Computed values

We ran SCAN+rVV10 on CuAgCdGeSe2Te2 (space group P1) (remark: doubtful: it includes the strain energy of another functional's geometry) and found that its formation enthalpy is -0.23 eV/atom.

We ran HSE06+D3 on C10H22 (decane) (space group P-1, #2) and found that its volume per atom is 7.4 Å3/atom. As measured, it has a volume of 7.93 Å³/atom (150 K, diffraction).

We ran r2SCAN-L on SrFeRhAs2 (space group C2, #5) (remark: doubtful: it includes the strain energy of another functional's geometry) and found that its energy relative to the I-4m2 ordering is -28.24 meV per atom.

We ran sX-LDA on Ga2PAs (space group R-3m, #166) and found that its calculated energy gap is 0.72 eV. Measurements on Ga2PAs (alloy, F-43m) find a band gap of 2.0 eV (300 K).

We ran DD-RSH-CAM on Cs3TaSe4 (space group I-42m, #121) (at p = 1.5 GPa) and found that its calculated energy gap is 4.26 eV.

When CaNiPt3S5O3 (space group Cm, #8) is calculated with r2SCAN+rVV10 (remark: not the ground state), the volume per atom is 18.4 Å3/atom.

When Mn2Fe3Al4 (space group P-3m1, #164) (at p = 12 GPa) is calculated with PBEsol, the volume per atom is 11.1 Å3/atom.

When BiSbSe3 (space group P21/m) is calculated with HSE06 (remark: doubtful), the me* is 0.15 m_e.

When TaNi7 (space group P-6m2) is calculated with MACE-MPA-0 (machine-learned potential), the arithmetic mean of the Voigt and Reuss shear moduli is 74.23 GPa, the Young's modulus (Voigt–Reuss–Hill average) is 198.6 GPa, the C11 is 313.6 GPa, the C12 is 176.6 GPa, the C13 is 126.4 GPa and the C33 is 352.5 GPa.

We ran r2SCAN on Ag2Cu4Ni3Sn3 (space group P3m1, #156) (remark: doubtful: it includes the strain energy of another functional's geometry) and found that its formation enthalpy is 0.04 eV/atom.

When CuGa2Te4 (space group P-42m, #111) is calculated with r2SCAN, the density of states within about 0.2 eV of the Fermi energy is 0.492 states/eV per atom.

When C2H6Cl5TaTe (space group Cmc21, #36) (at p = 2 GPa) is calculated with HSE06+D3(BJ) (remark: doubtful), the me* is 2.10 m_e.

We ran PBEsol on Ni2Ru (space group P2/m) and found that its density of states within about 0.2 eV of the Fermi energy is 1.581 states/eV per atom, its spin polarization near the Fermi level is -7.91 % and its largest single-site spin moment (m_max) is 0.191 μB.

We ran HSE06+D3(BJ) on C2As2F12N2Te4 (space group P21/c, #14) (at p = 4 GPa) and found that its volume per atom is 15.7 Å3/atom.

When WN (tungsten mononitride) (space group P63mc, #186) (P63mc starting geometry) is calculated with MACE-MPA-0 (machine-learned potential) (remark: doubtful), the volume per atom is 9.9 Å3/atom. Experiment gives WN (P-6m2) a volume of 10.23 Å³/atom (diffraction).

When Y2AsSb (space group P3m1) (at 6 GPa) is calculated with HSE06, the calculated energy gap is 0.00 eV.